First-principles data

HfZrN (Pmn21) by PET-OMAD-S (machine-learned potential) → atomic volume 15.3 A^3/atom
ordered Rb0.5K0.5WO3 (Fm-3m) by DFT (LDA) → atomic volume 12.0 A^3/atom
ordered PbHf0.5Ti0.5O3 (Amm2) by DFT-PBE → atomic volume 14.0 A^3/atom
Cs2Ag2TiTe4 (P42/mcm) by DFT-PBEsol → atomic volume 34.2 A^3/atom
Nb2AsP (Imm2) by PET-OMAD-S (machine-learned potential) → atomic volume 16.4 A^3/atom
lithium niobate-type zinc metagermanate by DFT-PBE → atomic volume 10.1 A^3/atom
ruthenium diboride (Pmmn) by DFT-PBEsol → atomic volume 8.8 A^3/atom [observed: volume = 8.97 Å³/atom (diffraction)]
CoNiSi4 (R-3m) by DFT-PBEsol → atomic volume 12.6 A^3/atom
TiNiSi2 (Pmn21) by DFT-PBE → atomic volume 13.1 A^3/atom
HgZnSe2 (R3m) by DFT (LDA) → atomic volume 24.8 A^3/atom
zinc blende magnesium selenide (F-43m) by DFT-PBEsol → atomic volume 26.1 A^3/atom
LaRhGe3 (I4mm) by DFT-PBE → atomic volume 20.2 A^3/atom
zinc blende indium(III) arsenide by PET-OMat-S (machine-learned potential) → atomic volume 29.7 A^3/atom [observed: volume = 27.79 Å³/atom (diffraction)]
Ti3VCN (Imm2) by DFT-PBE → atomic volume 12.6 A^3/atom
La2NiSnO6 (P21/c) by CHGNet 0.3.0 (machine-learned potential) → atomic volume 13.3 A^3/atom
Na2LiCu3Cl6 (P31m) by PET-OMat-S+D3(BJ) (machine-learned potential) → atomic volume 21.5 A^3/atom
CaFI (P63/mmc) by DFT-PBE → atomic volume 37.7 A^3/atom
W3Mo2Ru (Amm2) by DFT-PBE → atomic volume 15.8 A^3/atom
rock salt zirconium monocarbide (Fm-3m) by DFT-PBEsol → atomic volume 12.7 A^3/atom [observed: volume = 12.98 Å³/atom (298 K, diffraction)]
PbSnI6 (R3) by rev-vdW-DF2 → atomic volume 41.3 A^3/atom
ScLaBiFeO6 (R3) by DFT-r2SCAN (remark: not the ground state) → atomic volume 12.9 A^3/atom
Ti2GeO6 (C222) by revPBE → atomic volume 19.7 A^3/atom
NaSi2 (P4132) by PET-OMat-S+D3(BJ) (machine-learned potential) (remark: doubtful: the cell isn't fully relaxed) → atomic volume 20.9 A^3/atom
TiCu2 (Cmcm) by DFT-PBEsol → atomic volume 12.9 A^3/atom
In4AlB3Sb4As4 (Imm2) by PBE+D3(BJ) → atomic volume 24.6 A^3/atom
ordered MgHf0.5Zr0.5TiO5 (Cm) by DFT-r2SCAN → atomic volume 12.3 A^3/atom
ordered LiTa0.5Nb0.5O3 (R3) by SevenNet-l3i5 (machine-learned potential) → atomic volume 11.0 A^3/atom
LiCoAs (P4/nmm) by DFT-PBEsol → atomic volume 13.8 A^3/atom
Cs2NbSbO6 (Fm-3m) by MACE-MPA-0 (machine-learned potential) → atomic volume 14.5 A^3/atom
1T-SnSe2 (P-3m1) by PBE+D3(BJ) → atomic volume 25.6 A^3/atom [observed: volume = 25.64 Å³/atom (diffraction)]
bcc indium by DFT-PBE → atomic volume 27.6 A^3/atom [observed: In (I4/mmm): volume = 26.02 Å³/atom (diffraction)]
GeSc2SeTe3 (Imm2) by PET-MAD-S 1.6 (machine-learned potential) → atomic volume 28.2 A^3/atom